crystal	symmetry	case	experiment	functional	remark	result
NiGe	-	(001) film, about 12 Å thick, with Al for the outermost Ge	-	DFT-PBEsol	-	mean distance to the nearest neighbour 2.320 Å; height between the outermost atoms 9.918 Å; distance from a replaced site to the nearest atom of the rest of the film 2.309 Å
(112̄0)-oriented NbSiC₂ surface	R3m, rhombohedral	8.0 Å film	-	DFT-PBE	-	density of states within about 0.2 eV of the Fermi level 0.279 states/eV per atom
SnSi₅	P3̄m1, trigonal	Si-site Al (site 4 of 5), 1 in 30	-	DFT-PBEsol	-	density of states within about 0.4 eV of the Fermi level 0.115 states/eV per atom
ZrBr₄	P2/c, monoclinic	-	-	DFT (LDA)	-	mean electron mass 2.18 electron masses
InGaO3	R3c	neutral Ga vacancy, 40-atom cell, from the pure elements	-	PBE+D3(BJ)	doubtful: it includes the strain energy of another functional's geometry	defect formation energy 8.72 eV
Ru₄AlGe₃	Im3̄m, cubic	-	-	DFT-PBE	doubtful	density of states within about 0.4 eV of the Fermi level 0.329 states/eV per atom
WMoS₄	P6̄m2, hexagonal	neutral S-site vacancy (next to 3 Mo), under +2.25% of biaxial strain in the (0001) plane, 24-atom cell, from the pure elements	-	MACE-MPA-0+D3(BJ) (machine-learned potential)	-	defect formation energy 3.13 eV
Si₇Ge	P4̄3m, cubic	-	-	DFT (LDA)	-	transverse speed of sound in a polycrystal 4.799 km/s; elastic Debye temperature 584.2 K
(112̄0)-oriented NiAgIn₃ surface	P3m1, trigonal	9.3 Å film	-	r²SCAN+rVV10	doubtful: it includes the strain energy of another functional's geometry	surface energy 0.95 J/m²
InAlO₃	Cc, monoclinic	-	-	HSE06@PBE	-	calculated band gap 3.84 eV
Sn₂Si₃C₄Ge	Cm, monoclinic	neutral antisite Ge on the C sublattice (site 3 of 4), 30-atom cell, from the pure elements	-	r²SCAN+rVV10+SOC	doubtful: it includes the strain energy of another functional's geometry	defect formation energy -0.03 eV
TiNbC₂	R3̄m, rhombohedral	-	-	DFT-PBEsol	-	density of states within about 0.2 eV of the Fermi level 0.316 states/eV per atom; mean Fermi velocity 6.151 10⁵ m/s
β-Si₃N₄	-	neutral Si-site vacancy, 28-atom cell, N-rich	-	DFT-PBEsol	-	defect formation energy 9.09 eV
(112̄0)-oriented KYS₂ surface	R3̄m, rhombohedral	4.1 Å film	-	DFT-r2SCAN	-	mean distance to the nearest neighbour 2.734 Å; distance between the film's outermost nuclei 2.353 Å; shortest distance between two atoms 2.582 Å
ScGaAl₂N₄	Pm, monoclinic	neutral interstitial H atom, under +3% of biaxial strain in the (010) plane ({11-20} on the underlying hexagonal axes), 32-atom cell	-	DFT-PBEsol	-	net spin moment of the cell 0.926 μB; largest spin moment on one atom 0.193 μB
ZrWC2	P-6m2	(11-20) surface, 4.6 Å film	-	DFT-r2SCAN	-	work function 3.80 eV
(010)-oriented Au₂S₃ surface	Fdd2, orthorhombic	10.6 Å film	-	DFT-PBEsol	-	surface energy 0.50 J/m²
NbWS₂Se₂	P6̄m2, hexagonal	W-site Sb, 25% Sb	-	DFT (LDA)	doubtful	density of states within about 0.4 eV of the Fermi level 0.544 states/eV per atom
Nb₂MoN₃	P6̄m2, hexagonal	neutral N-site vacancy (next to 3 Mo and 3 Nb), 24-atom cell	-	DFT (LDA)	doubtful	density of states within about 0.4 eV of the Fermi level 0.333 states/eV per atom
wurtzite CdTe	P63mc	neutral Te vacancy, 36-atom cell	CdTe (P63mc): band gap 1.47 eV (film, UV-Vis absorption)	DFT-HSE06	doubtful	calculated widest gap near the Fermi level 1.615 eV
CoCu	P6̄m2, hexagonal	-	-	SevenNet-l3i5 (machine-learned potential)	-	elastic constant C44 53.65 GPa
(112̄0)-oriented HfSiC₂ surface	R3m, rhombohedral	8.2 Å film	-	DFT-r2SCAN	-	ionization potential 3.84 eV
Ti₆CN₅	C2/m, monoclinic	N-site O (site 3 of 3), 20% O	-	DFT (LDA)	-	density of states within about 0.4 eV of the Fermi level 0.404 states/eV per atom
tetragonal LaC2	I4/mmm	-	formation enthalpy -17 kcal/mol, or -0.246 eV/atom (298 K)	DFT-PBEsol	-	energy of formation -0.14 eV per atom